Calculated properties

crystal  space group  case  functional  remark  cell volume per atom [Å3/atom]  measured
rhombohedral BaCaBiSbO$_{6}$  R3  -  r2SCAN  -  15.0  -
hexagonal LaRh$_{3}$Al$_{2}$  P6/mmm  -  HSE12s+SOC  -  17.1  -
trigonal Sc$_{3}$Rh$_{2}$  P-3m1  -  PET-OMat-S (machine-learned potential)  -  19.8  -
B2 LuZn  Pm-3m  -  rev-vdW-DF2  -  20.7  volume = 21.27 Å³/atom (diffraction)
tetragonal Ti$_{2}$Ru$_{3}$  I4/mmm  -  r2SCAN  -  14.3  -
orthorhombic Cd$_{2}$SnO$_{4}$  Pbam  biaxial ε$_{∥}$ = -1.2%, (100) plane  r2SCAN  -  12.5  unstrained Cd2SnO4 (Pbam): volume = 12.51 Å³/atom (diffraction)
TaW3  Immm  -1% biaxial strain in the (001) plane  r2SCAN+SOC  -  16.2  -
rhombohedral La$_{2}$TiTe  R-3m  -  r2SCAN  not the ground state  33.2  -
Tl2Ga2S3Te  P3m1  at 1 GPa  MACE-MPA-0+D3(BJ) (machine-learned potential)  -  26.3  -
α-Cr  -  -  r2SCAN+rVV10  -  11.1  volume = 11.99 Å³/atom (diffraction)
PdAu2In  P4/mmm  -  PET-OMAD-S (machine-learned potential)  -  16.9  -
tetragonal Hf$_{2}$Ge  I4/mcm  under uniaxial strain of +4.5% in the [100] direction  r2SCAN  -  19.7  -
orthorhombic BiNbO$_{4}$  Cmc2$_{1}$  -  HSE06  -  14.0  BiNbO4 (P-1): volume = 13.55 Å³/atom (diffraction)
monoclinic BaCoS$_{2}$O$_{8}$  C2/m  -  PET-OMat-S (machine-learned potential)  -  14.6  -
orthorhombic ordered GaP$_{0.5}$Sb$_{0.5}$  Pmc2$_{1}$  -  PBEsol+D3(BJ)  -  23.6  -
cubic CoN  F-43m  -  vdW-DF  -  10.1  -
AlB2-type BaGa2  P6/mmm  -  PBEsol  -  27.8  -
cubic LiYRhSb  F-43m  -  LDA  -  17.2  -
tetragonal Zr$_{2}$ZnIn  P4/mmm  -  OFR2  -  19.6  -
antifluorite K$_{2}$S  -  -  PET-OMAD-S (machine-learned potential)  -  32.9  volume = 33.65 Å³/atom (diffraction)
rhombohedral In$_{3}$Te$_{4}$  R-3m  -  rVV10  -  32.4  -
CdGaSn2  P4/mmm  -  r2SCAN+D3(BJ)  -  23.2  -
tetragonal TiSb$_{2}$  I4/mmm  -  PBEsol  -  20.7  TiSb2 (I4/mcm): volume = 21.42 Å³/atom (293 K, diffraction)
tetragonal HfTiNbAu  P4mm  -  SOGGA11  -  18.5  -